CuIn [P3m1] by GGA-PBEsol (remark: doubtful) → density of states within about 0.2 eV of the Fermi level 0.389 states/eV per atom, mean Fermi velocity 8.729 10⁵ m/s
AgCuAl [C2/m] by r²SCAN+rVV10 → density of states within about 0.2 eV of the Fermi level 0.228 states/eV per atom
AlB3P4 [Imm2], under 2 GPa pressure by GFN1-xTB (tight binding) → density of states within about 0.2 eV of the Fermi level 0.152 states/eV per atom
nickel by GGA-PBE → density of states within about 0.2 eV of the Fermi level 1.695 states/eV per atom, mean Fermi velocity 2.759 10⁵ m/s, spin polarisation near the Fermi level -79.49 %, largest spin moment on one atom 0.627 μB, Drude plasma energy (mean over directions) 6.980 eV, resistivity times mean free path, ρλ (mean over directions) 4.163 10⁻¹⁶ Ω m² [lab value: ordered moment 0.6 μB (fcc, for Ni, 0 K, neutron diffraction), plasma energy 4.9 eV; Ni (Fm-3m): product of resistivity and mean free path 18.3 10⁻¹⁶ Ω m² (film, 295 K, by Fuchs' model, Fuchs-Sondheimer fit of resistivity against thickness)]
Ti3Ta2Co4Cu [P4mm] by RPBE → density of states within about 0.2 eV of the Fermi level 0.961 states/eV per atom, spin polarisation near the Fermi level 25.42 %, largest spin moment on one atom 1.133 μB
CuSnO2, sheet, +1.6% uniaxial strain in its plane, at right angles to a shortest lattice vector by GGA-PBEsol (remark: doubtful) → density of states within about 0.2 eV of the Fermi level 0.278 states/eV per atom
PtNi3Si4 [Pm], biaxial ε∥ = +1%, (001) plane by LAK → density of states within about 0.2 eV of the Fermi level 0.242 states/eV per atom
Mn2HF [P-4m2] by GGA-PBE → density of states within about 0.2 eV of the Fermi level 0.299 states/eV per atom, mean Fermi velocity 3.745 10⁵ m/s, spin polarisation near the Fermi level -35.08 %
WMoN2 [P-3m1], under biaxial strain of +3% in the (0001) plane, other dimensions fixed by LDA → density of states within about 0.2 eV of the Fermi level 0.477 states/eV per atom, mean Fermi velocity 6.744 10⁵ m/s
AlLa [Pm-3m] by r²SCAN → density of states within about 0.2 eV of the Fermi level 0.302 states/eV per atom, mean Fermi velocity 5.328 10⁵ m/s, shear modulus (Hill average) 31.75 GPa, Young's modulus (Hill average) 78.99 GPa, elastic constant C11 71.18 GPa, elastic constant C12 41.56 GPa
ZrReS2Te2 [P-6m2], at 1 GPa by r²SCAN+D3(BJ) → density of states within about 0.2 eV of the Fermi level 0.906 states/eV per atom
Hf3VWC5 [R3m] by GGA-PBEsol → density of states within about 0.2 eV of the Fermi level 0.328 states/eV per atom
MoReTe4 [P-6m2], under 8 GPa pressure by GGA-PBE → density of states within about 0.2 eV of the Fermi level 0.569 states/eV per atom
IrPtAgAl [P4mm] by GGA-PBE → density of states within about 0.2 eV of the Fermi level 0.663 states/eV per atom, mean Fermi velocity 4.667 10⁵ m/s, shear modulus (Hill average) 54.71 GPa, Young's modulus (Hill average) 147.6 GPa, elastic constant C11 283.1 GPa, elastic constant C12 80.34 GPa
L21 MnNi2Ge, ε_[001] = +1.5%, uniaxial by GGA-PBEsol → density of states within about 0.2 eV of the Fermi level 0.660 states/eV per atom, mean Fermi velocity 4.018 10⁵ m/s, spin polarisation near the Fermi level -25.36 %, largest spin moment on one atom 3.245 μB, energy relative to the unstrained cell -0.006 meV/atom, uniaxial stress, positive in tension -0.041 GPa
D022 TaAl3 [I4/mmm] by GGA-PBE → density of states within about 0.2 eV of the Fermi level 0.167 states/eV per atom, mean Fermi velocity 3.592 10⁵ m/s